First-principles data

Calculations on the (10-11) surface of La2CuAl6Si4 [R-3m] (3.6 Å film) with PBEsol yield a work function of 4.13 eV.
With HSE06, we obtain for a hexagonal GdAgSi(10-10) slab [No. 189] (12.1 Å thick film) (remark: doubtful: the k-mesh, or the interpolation on it, may be too coarse) a work function of 2.74 eV.
With PBEsol, we obtain for a trigonal Co2GaGe2(0001) slab [No. 164] (14.1 Å thick film) a work function of 4.73 eV.
With BEEF-vdW, we obtain for the (001) surface of ScCu2Si [Cmcm] (9.5 Å film) a work function of 4.16 eV.
With vdW-DF2, we obtain for a tetragonal UIr2Ge2(100) slab [No. 129] (8.3 Å thick film) (remark: not the ground state) a work function of 4.54 eV.
With PBEsol, we obtain for a tetragonal SrIrNiSb2(100) slab [No. 129] (13.6 Å thick film) a work function of 4.03 eV.
With PBEsol, we obtain for a sheet of 1T-TiTe2 [P-3m1] (3 layers) a work function of 4.95 eV. In the lab, TiTe2 (1T-CdI2 type, P-3m1) shows a work function of 5.5 eV ((001) face, very-low-energy electron diffraction).
With PBEsol, we obtain for a rhombohedral Rb4PtAs2(11-20) slab [No. 166] (5.8 Å thick film) a work function of 1.58 eV.
With HSE06, we obtain for a (10-10) film of TaPd3 (about 14 Å thick ({10-10} on the underlying hexagonal axes), with Pt for the outermost Pd) a work function of 5.11 eV.
With WC, we obtain for a tetragonal NiCu2Al(100) slab [No. 119] (9.1 Å thick film) a work function of 4.62 eV.
Calculations on the (10-10) surface of SrMgAu2Ga2 [P-3m1] (7.7 Å film) with r2SCAN+SOC yield a work function of 3.41 eV.
With PBEsol, we obtain for a tetragonal IrRhNi2(100) slab [No. 119] (5.4 Å thick film) a work function of 5.28 eV.
With r2SCAN+SOC, we obtain for a hexagonal Ti4InSiC2(11-20) slab [No. 187] (4.6 Å thick film) a work function of 3.59 eV.
With r²SCAN, we obtain for a rhombohedral Sc4PtNi2Au(11-20) slab [No. 166] (6.8 Å thick film) a work function of 3.58 eV.
Calculations on a tetragonal Ba3Ca(110) slab [No. 123] (13.5 Å thick film) with optB88-vdW yield a work function of 2.67 eV.
With PBEsol, we obtain for a monoclinic CrRu2(100) slab [No. 12] (13.9 Å thick film) a work function of 4.56 eV.
With PBEsol, we obtain for the (11-20) surface of Ti4GaGeN2 [P-6m2] (7.5 Å film) a work function of 3.47 eV.
Calculations on a (110) film of NbAu2Ag (about 8 Å thick, with Cu for the outermost Ag) with PBEsol yield a work function of 4.58 eV.
With r²SCAN, we obtain for the (100) surface of CoPdSi [P4/nmm] (14.0 Å film) a work function of 4.63 eV.
Calculations on an orthorhombic AuAg3(001) slab [No. 63] (4.7 Å thick film) with TM yield a work function of 4.79 eV.
With LDA, we obtain for a rhombohedral BaIrIn2(11-20) slab [No. 160] (4.7 Å thick film) a work function of 2.62 eV.
Calculations on a trigonal Ti6NO(10-11) slab [No. 163] (8.0 Å thick film) with LDA yield a work function of 2.78 eV.
Calculations on an orthorhombic Hf2MoPtSi2(110) slab [No. 26] (10.1 Å thick film) with PBEsol yield a work function of 4.72 eV.
Calculations on a rhombohedral MgHf2C(11-20) slab [No. 160] (6.5 Å thick film) with HSE06 yield a work function of 3.21 eV.